| Compound | Space group | Method | Remark | Result | observed |
|---|---|---|---|---|---|
| rhombohedral ZnIn2S4 | R3m | r2SCAN+D3(BJ) | - | volume 23 Å³ per atom | volume = 22.65 Å³/atom (diffraction) |
| Au3PSSe3 | Cm | TASK | doubtful: the gap is so narrow that the bands may be inverted | hole mass (harmonic mean over directions) 0.426 m_e | - |